Calculated properties

We ran DFT-LDA on Pb3Si5 (space group I-42m, tetragonal) (remark: without LO-TO splitting) and found that its highest phonon wavenumber at q = 0 (without LO–TO splitting) is 444 cm-1.
We ran AFQMC on AgLiB2O4 (space group I-4, tetragonal) and found that its cohesive energy per atom is 5.459 eV per atom.
We ran DFT (PBEsol) on MgCdSe2 (space group Cm) and found that its cell volume per atom is 27 A^3/atom.
We ran r2SCAN+D3(BJ) on 1T-NbTe2 (pressure: 0.5 GPa) and found that its volume change is -1.461 %.
When Pt3Mo (space group I4/mmm, tetragonal) is calculated with HSE06 hybrid DFT, the lowest zone-center optical phonon frequency (negative if imaginary) is 125.0 cm-1.
When Ta2NbWAg2 (space group Cmmm) is calculated with LDA+SOC, the density of states within about 0.2 eV of the Fermi energy is 0.609 states/eV per atom.
We ran DFT (PBEsol) on alpha-V2Zn2O7 (strained +0.75% in shear between [010] and [100]) and found that its calculated energy gap is 2.5 eV.
We ran r2SCAN meta-GGA on Mg2HgS2Se (space group R3m, rhombohedral) and found that its highest Γ-point phonon frequency of the simulation cell is 340.5 cm-1.
As measured, unstrained InTe (Fm-3m) has a volume of 29.22 Å³/atom (diffraction). When InTe (space group R-3m, rhombohedral) (biaxially strained by -1.6% in the (0001) plane) is calculated with r2SCAN+D3(BJ), the cell volume per atom is 35 A^3/atom.
We ran DFT (PBEsol) on ordered ZrIn0.5Al0.5 (space group I-4m2, tetragonal) and found that its lowest zone-center optical phonon frequency (negative if imaginary) is 102.7 cm-1, its phonon-limited in-plane resistivity ρ_ab at 300 K is 61.12 μΩ cm, its e-ph resistivity at 300 K (I ∥ c) is 31.02 μΩ cm, its electron-phonon coupling parameter is 0.385 and its electron mean free path λ (300 K) is 5.284 nm.
We ran DFT (PBEsol) on In2Ag2MgSr (space group P-3m1, trigonal) and found that its room-temperature resistivity is 17 μΩ cm.
We ran r2SCAN meta-GGA on ordered Rb2Se0.5Te0.5 (space group R-3m, rhombohedral) (biaxially strained by -1.2% in the (11-20) plane) and found that its lowest zone-center optical phonon frequency (negative if imaginary) is 33.82 cm-1, its average ε_∞ is 3.170 and its long-wavelength refractive index n_∞ averaged over polarisation directions is 1.780.